Q: What does r²SCAN give for the point defect Pb_Na in orthorhombic CsNa₂H₃ (Immm, no. 71) (1-in-18 replacement)?
A: The lattice constant a is 4.198 Å, the b is 4.760 Å, the unit cell dimension c is 12.00 Å, the mean dopant-site bond length (CN = 5) is 2.572 Å and the relative variation of the volume per atom is 2.084 %.

Q: What does r²SCAN+rVV10 give for the point defect Ge_Sb (site 1 of 2) in trigonal SnSb₄Te₇ (P3̄m1, no. 164) (1-in-12 replacement)?
A: The lattice constant a is 4.286 Å, the unit cell dimension c is 24.14 Å, the mean dopant-site bond length (CN = 6) is 3.028 Å and the relative variation of the volume per atom is -1.636 %.

Task: estimate the r²SCAN result for the point defect Se_As in orthorhombic AgAsS (Pnma, no. 62) (1-in-8 replacement).
Answer: lattice constant a 11.93 Å, b 4.036 Å, unit cell dimension c 5.912 Å, average distance from the impurity site to its closest neighbour 2.225 Å and relative variation of the volume per atom 1.211 %

Experimentally, Au4Al (P213) has a = 6.923 Å (diffraction). Experimentally, Au4Al (cubic) has a density of 16.38 g/cm³ (X-ray density from lattice constant).
Q: What does r²SCAN give for cubic Au₄Al (P2₁3, no. 198)?
A: The lattice constant a is 6.977 Å, the calculated density is 15.93 g/cc, the average nearest-neighbor distance is 2.679 Å and the smallest interatomic separation is 2.602 Å.

Q: What does r²SCAN give for the point defect Zr_Ti in hexagonal Ti₂Si₃ (P6₃/mmc, no. 194) (1-in-16 replacement)?
A: The lattice constant a is 3.584 Å, the unit cell dimension c is 15.00 Å, the mean dopant-site bond length (CN = 7) is 2.717 Å and the relative variation of the volume per atom is 0.835 %.

Task: estimate the PBEsol result for the point defect S_O in CuAl₂O₄ spinel (1-in-16 replacement).
Answer: lattice constant a 8.177 Å, mean dopant-site bond length (CN = 4) 2.281 Å and relative variation of the volume per atom 3.539 %

Task: estimate the r²SCAN result for the point defect Zn_Ga in tetragonal Zr₄GaSb (P4/mcc, no. 124) (1-in-4 replacement).
Answer: lattice constant a 6.750 Å, unit cell dimension c 5.667 Å, mean dopant-site bond length (CN = 10) 2.856 Å and relative variation of the volume per atom -0.161 %

Q: What does r²SCAN+D3(BJ) give for triclinic HfTiS₃Se (P1̄, no. 2)?
A: The lattice constant a is 3.558 Å, the b is 6.163 Å and the unit cell dimension c is 12.32 Å.